Within GGA-PBEsol, PbSnSSe in Pmm2 is found to have a volume per atom of 26.5 Å^3/atom.
Within PET-OMAD-S (machine-learned potential), Cs$_{2}$Sn$_{2}$Cl$_{3}$Br$_{3}$ in Pmm2 is found to have a volume per atom of 35.8 Å^3/atom.
Zn5S2SeTe2 in C2221 was studied in MACE-MPA-0 (machine-learned potential), where its volume per atom equals 24.5 Å^3/atom.
Hf$_{5}$S$_{6}$Se$_{4}$ in Cm ((001) biaxial strain, ε = -1%) was studied in SevenNet-0+D3(BJ) (machine-learned potential), where its volume per atom equals 22.1 Å^3/atom.
Pb2Hg3S5 in I-4m2 (-3% biaxial strain in the (001) plane) was studied in PET-OMat-S (machine-learned potential), where its volume per atom equals 29.8 Å^3/atom.
Ga$_{2}$Al$_{3}$As$_{5}$ in I$\bar{4}$m2 ((001) biaxial strain, ε = +0.8%) was studied in GGA-PBE, where its volume per atom equals 23.8 Å^3/atom.
In$_{3}$AsSb$_{2}$ in P3m1 was studied in SevenNet-0 (machine-learned potential), where its volume per atom equals 34.2 Å^3/atom.
D022 NbAl$_{3}$ was studied in PET-OMat-S (machine-learned potential), where its volume per atom equals 16.0 Å^3/atom.
Within WC, CdAuP$_{3}$ in C2/m ((010) biaxial strain, ε = -2%) is found to have a volume per atom of 19.4 Å^3/atom.
Within GGA-PBE, La$_{2}$CuAl in P4/mmm (-0.5% [001] uniaxial strain) is found to have a volume per atom of 26.0 Å^3/atom.
Within GGA-PBE, VMn$_{2}$AlO$_{6}$ in R3 (remark: not the ground state) is found to have a volume per atom of 10.0 Å^3/atom.
Within DFT-LDA, NiCu$_{2}$Zn in P4/mmm is found to have a volume per atom of 10.9 Å^3/atom. In experiments on it, the volume is 12.01 Å³/atom (diffraction).
Within GGA-PBE, NbTa$_{3}$P$_{4}$ in Pm (+1.2% [100] uniaxial strain) is found to have a volume per atom of 16.4 Å^3/atom.
Sr$_{2}$ScNbO$_{6}$ in P4/mmm was studied in GGA-PBEsol, where its volume per atom equals 13.1 Å^3/atom.
Within PET-MAD-S 1.6 (machine-learned potential), HfTiO$_{4}$ in I$\bar{4}$m2 is found to have a volume per atom of 12.7 Å^3/atom.
Zn6MoWN8 in Pm was studied in r²SCAN, where its volume per atom equals 12.2 Å^3/atom.